DFT results

Compound; Symmetry; Case; expt.; Functional; Remark; Result
CuCN2; Cmcm; -; -; PBEsol; -; calculated band gap Eg 0.00 eV
GeSe (germanium selenide); R-3m, #166; 2D form, 1-layer-thick film; GeSe (Pnma): electron affinity = 4.27 eV (ionisation energy less the band gap); HSE06; doubtful; EA 3.11 eV